Compound & Symmetry & Case & experiment & Method & Calculated smallest direct gap [eV] \\
\hline
ordered Ge0.25Si0.75(001) & Pmmn, orthorhombic & 10.9 Å film, hydrogen-capped & - & LDA & 1.166 \\
lutetium oxide LuO2 & C2/m, monoclinic & - & - & TASK & 5.133 \\
ordered AlP0.5Sb0.5 & R3m, rhombohedral & - & - & HSE & 1.232 \\
AgGaP2S6 & C2 & sheet, 2 layers & - & PBEsol+D3(BJ) & 1.462 \\
silver gold vanadium sulfide Ag2AuVS4 & I-42m, tetragonal & (100)-oriented surface, 5.5 Å film & - & HSE & 2.070 \\
calcium gold arsenide CaAuAs & P6_3mc, hexagonal & (11-20)-oriented surface, 8.8 Å film & - & TM & 0.664 \\
Ga2BP3(11-20) & P3m1, trigonal & 7.3 Å film & - & TM & 1.115 \\
YNbN2O(010) & Pmc2_1, orthorhombic & 18.5 Å film & - & HISS & 3.764 \\
Hf2TiS5Se & Cm, monoclinic & - & - & rVV10 & 0.467 \\
rubidium cobalt hydride Rb3CoH6 & Fm-3m, cubic & (110)-oriented surface, 8.9 Å film & - & HSE & 2.720 \\
Ag2GaBS4 & I-4 & (100) surface, 13.7 Å film & - & HISS & 2.835 \\
Cs2Y2S3Te & P3m1, trigonal & - & - & HISS+SOC & 2.511 \\
zirconium tin telluride ZrSnTe4 & Cmc2_1, orthorhombic & atomically thin sheet, 1 layer & - & GW (G0W0@r2SCAN) & 1.723 \\
calcium tin oxide Ca2SnO4 & Pbam, orthorhombic & (100)-oriented surface, 8.6 Å film & bulk Ca2SnO4 (Pbam): band gap 5.05 eV & HSE12s & 3.228 \\
CaLaAgSe3 & P21/m & (010) surface, 8.3 Å film & - & N12-SX & 3.051 \\
ordered Mg0.5Hg0.5S(010) & Pmc2_1, orthorhombic & 7.0 Å film & - & HSE & 2.706 \\
magnesium cadmium sulfide Mg2CdS3 & Fdd2, orthorhombic & (010)-oriented surface, 18.1 Å film & - & HSE & 3.654 \\
MoSeTe & Imm2, orthorhombic & atomically thin sheet, 1 layer & - & HSE & 1.617 \\
hafnium selenide HfSe2 & R-3m, rhombohedral & atomically thin sheet, 2 layers & bulk HfSe2 (1T, P-3m1): smallest direct gap 2.02 eV (reflectivity) & rVV10 & 1.419 \\
Li2TeF6(11-20) & P-31m, trigonal & 10.1 Å film & - & HSEsol & 6.017 \\
HfSeTe & Cm, monoclinic & atomically thin sheet, 1 layer & - & r²SCAN & 0.249 \\
In2Al2BAs5 & R3m & (11-20) surface, 6.0 Å film & - & HISS & 0.840 \\
Ga3AlBAs5 & Imm2 & (100) surface, 7.7 Å film & - & GGA-PBEsol & 0.644 \\
ordered Cd0.5Hg0.5Te & Pnma, orthorhombic & - & - & HSE12s & 1.055 \\